DFT results

Within DFT-PBEsol, a vanadium substitutional on Ti in TiAu₄ [I4/m, tetragonal] (with 25% vanadium) is found to have a lattice parameter a of 6.478 angstrom, a c lattice constant of 3.978 angstrom, an average distance from the dopant site to its 12 nearest neighbors of 2.857 angstrom and a volume change per atom of -0.185 %.
δ-GaSe [P63mc] was studied in r2SCAN+D3(BJ), where its lattice parameter a equals 3.755 angstrom, its c lattice constant equals 32.08 angstrom, its density equals 5.042 g/cm³, its ⟨dNN⟩ equals 2.444 angstrom and its average layer spacing d_avg equals 8.021 angstrom. In experiments on it, a = 3.755, c = 31.99 Å (4-layer polytype, crystal structure determination). In experiments on GaSe (hexagonal, layered), the density is 5.03 g/cm³.
Within DFT-PBEsol, beta-MoB [Cmcm] is found to have a lattice parameter a of 3.132 angstrom, a b-axis lattice constant of 8.455 angstrom, a c lattice constant of 3.068 angstrom, a density of 8.727 g/cm³, a ⟨dNN⟩ of 2.073 angstrom and a shortest interatomic contact of 1.840 angstrom. In the lab, it shows a = 3.142, b = 8.496, c = 3.072 Å (on the paper's own axes) and a density of 8.4 g/cm³ (β).
Si [I4₁/amd, tetragonal] (+1% biaxial strain in the (001) plane) was studied in DFT-PBE, where its lattice parameter a equals 3.905 angstrom and its c lattice constant equals 5.427 angstrom.
Within DFT-r2SCAN, As substituting for Si (next to 1 C) in CSi3 [P3m1] (1 in 27) is found to have a lattice parameter a of 3.413 angstrom, a c lattice constant of 5.868 angstrom, an average distance from the dopant atom to the nearest neighboring atom of 2.034 angstrom and a volume change per atom of 0.647 %.
Within DFT-PBEsol, Sr substituting for K in KCuTiN2 [P-4m2] (16.7% Sr) is found to have a lattice parameter a of 3.557 angstrom, a c lattice constant of 6.026 angstrom, an average distance from the dopant site to its 6 nearest neighbors of 2.758 angstrom and a volume change per atom of -1.388 %.
An O substitutional on Cl (next to 1 Ca and 2 Mg) in CaMgCl₄ [C2/m, monoclinic] (on 1 of 24 sublattice sites) was studied in PBE+D3(BJ), where its lattice parameter a equals 13.43 angstrom, its b-axis lattice constant equals 3.830 angstrom, its c lattice constant equals 6.642 angstrom, its average distance from the dopant site to its 3 nearest neighbors equals 2.173 angstrom and its volume change per atom equals -0.660 %.
A F substitutional on O (site 2 of 4) in ordered Hf₀.₅Ti₀.₅O₂ [P2₁/m, monoclinic] (with 12.5% fluorine) was studied in DFT-PBEsol, where its lattice parameter a equals 6.356 angstrom, its b-axis lattice constant equals 3.894 angstrom, its c lattice constant equals 8.806 angstrom, its average distance from the dopant site to its 2 nearest neighbors equals 2.015 angstrom and its volume change per atom equals -1.365 %.
Within DFT-PBE, NbMoCN [P6₃mc, hexagonal] is found to have a lattice parameter a of 2.927 angstrom and a c lattice constant of 11.54 angstrom.
Within DFT-PBEsol, D022 NbPd3 [I4/mmm] is found to have a lattice parameter a of 3.876 angstrom, a c lattice constant of 7.959 angstrom, a density of 11.45 g/cm³, a ⟨dNN⟩ of 2.741 angstrom and a shortest interatomic contact of 2.741 angstrom. In experiments on NbPd3 (I4/mmm), a = 3.895, c = 7.913 Å (D022).
Within DFT-r2SCAN, a Co substitutional on Fe in B20 FeSi (with 25% cobalt) is found to have a lattice parameter a of 4.421 angstrom, an average distance from the dopant site to its 13 nearest neighbors of 2.527 angstrom and a volume change per atom of 1.102 %.
Within DFT-PBE, ordered Sn₀.₂₅Si₀.₇₅O₂ [Cmmm, orthorhombic] is found to have a lattice parameter a of 6.094 angstrom, a b-axis lattice constant of 6.290 angstrom and a c lattice constant of 5.704 angstrom.